Q: What does r2SCAN give for Cr2S3 (R-3) (on the lattice of Cr2Se3)?
A: The calculated smallest direct gap is 0.617 eV.
In the lab, unstrained Cr2S3 (R-3) shows a band gap of 0.98 eV (powder, UV-Vis absorption).

Q: What does r2SCAN give for KPb2PCl2 (P-6m2)?
A: The calculated smallest direct gap is 0.808 eV.

Q: What does LDA give for Na2As2SnS6 (#147)?
A: The calculated smallest direct gap is 1.402 eV.

Q: What does GLLB-SC give for ordered Ga0.75Al0.25As (#25)?
A: The calculated smallest direct gap is 1.500 eV.
Measurements on Ga0.75Al0.25As (alloy, F-43m) find a band gap of 1.81 eV (film, 300 K, direct, reflectivity).

Task: estimate the GW (G0W0@PBEsol) result for orthorhombic SiSe2.
Answer: calculated smallest direct gap 3.377 eV

Task: estimate the HSE03 result for InAs (uniaxial strain ∥ [001]: +2%).
Answer: calculated smallest direct gap 0.210 eV
Experiment gives unstrained InAs (zinc blende, F-43m) a band gap of 0.36 eV.

Q: What does HSE06 give for open-framework Si (Si24) ((001) in-plane biaxial strain of -2.25%, no out-of-plane cell relaxation)?
A: The calculated smallest direct gap is 1.069 eV.
Experimentally, unstrained Si (Cmcm) has a smallest direct gap of 1.39 eV (powder, optical absorption edge).

Q: What does HSE06@PBE give for H4SnN2F2 (#12) ([001], [010] shear strain component = +0.75%)?
A: The calculated smallest direct gap is 4.676 eV.

Task: estimate the GLLB-SC result for a freestanding sheet of Al2NCl.
Answer: calculated smallest direct gap 4.514 eV

Q: What does HSE06 give for AgMgCaN (#216) (remark: doubtful: the gap is so narrow that the bands may be crossed or inverted)?
A: The calculated smallest direct gap is 0.099 eV.

Task: estimate the HSE06 result for CuLaOS (#129) ((001) in-plane biaxial strain of +2%, no out-of-plane cell relaxation).
Answer: calculated smallest direct gap 2.913 eV
Experiment gives unstrained CuLaOS (P4/nmm) a band gap of 3.1 eV.

Task: estimate the HSEsol result for AgYTe2 (#113).
Answer: calculated smallest direct gap 1.483 eV

Q: What does HSE06 give for ordered Cd0.25Zn0.75O (#6) ((001) plane strained biaxially by +3%)?
A: The calculated smallest direct gap is 1.755 eV.
Experiment gives Cd0.25Zn0.75O (alloy, P63mc) a band gap of 2.46 eV (film, near-band-edge luminescence).

Task: estimate the RPBE result for LiCa2YTi4O12 (I4/mmm) (at 4 GPa).
Answer: calculated smallest direct gap 2.179 eV

Task: estimate the HSE06@PBE result for 1T-SnSe2 (P-3m1) (+1% biaxial strain in the (0001) plane).
Answer: calculated smallest direct gap 1.214 eV
As measured, unstrained SnSe2 (CdI2 type, P-3m1) has a smallest direct gap of 1.97 eV (single crystal, 77 K, allowed direct transitions, optical absorption edge).

Q: What does GW (G0W0@PBE) give for TiHfSi2C4 (#156) ((0001) plane strained biaxially by +1.5%)?
A: The calculated smallest direct gap is 1.603 eV.

Task: estimate the HSE06@PBE result for Zn3Cs2N2S (#191).
Answer: calculated smallest direct gap 1.404 eV

Task: estimate the PBE result for ScYN2 (#141) (remark: doubtful: the gap is so narrow that the bands may be crossed or inverted).
Answer: calculated smallest direct gap 0.109 eV

Q: What does HSE06+D3(BJ) give for antifluorite PbMg2 (under 1.5 GPa pressure)?
A: The calculated smallest direct gap is 0.896 eV.

Task: estimate the PBE+D3(BJ) result for B1 RbCl.
Answer: calculated smallest direct gap 4.988 eV
Measurements on RbCl (Fm-3m) find a band gap of 8.2 eV (NaCl type).

Q: What does GW (G0W0@PBEsol) give for Bi2Mg2Ca (#164) (uniaxial strain ∥ [1-100]: -1%)?
A: The calculated smallest direct gap is 1.085 eV.

Q: What does HSEsol give for VTaO5 (#10)?
A: The calculated smallest direct gap is 2.592 eV.

Q: What does r2SCAN give for Pb3SnTe4 (#160)?
A: The calculated smallest direct gap is 0.353 eV.

Q: What does PBE give for TiMg2GeO6 (#146)?
A: The calculated smallest direct gap is 3.168 eV.